When MnFeCoSi (F-43m) is calculated with BLYP, the maximum local spin moment is 2.599 μ_B. When it is measured, the ordered moment is 2.22 μB (polycrystal, for Mn, 295 K, XMCD sum rules). When titanium manganese telluride (TiMnTe₄) (P3̄m1) (pressurized to 0.5 GPa) is calculated with HISS, the maximum local spin moment is 4.110 μ_B. We ran HISS on Ti3Cr2Si2C7 (R3m) (on the lattice of Ti3Mo2Si2C7) and found that its maximum local spin moment is 2.384 μ_B. When MnCd3Se4 (P-42m) is calculated with r²SCAN+rVV10, the maximum local spin moment is 4.442 μ_B. When barium indium iron fluoride (BaInFeF₆) (P3m1) is calculated with PBE0, the maximum local spin moment is 4.250 μ_B. We ran DFT-HSE06 on sodium lanthanum vanadium oxide (NaLaVO₄) (P4/nmm) (ε = -2.25% along [001], all other strain components zero) (remark: not the ground state) and found that its maximum local spin moment is 0.765 μ_B, its strain energy per atom is 3.338 meV/atom and its axial stress under uniaxial loading (tensile positive) is -3.843 GPa. We ran DFT-HSE06 on VZr2S3Se3 (P3m1) and found that its maximum local spin moment is 1.394 μ_B. When sodium chromium titanium sulfide (NaCrTiS₄) (Cm) is calculated with DFT-PBEsol, the maximum local spin moment is 2.558 μ_B.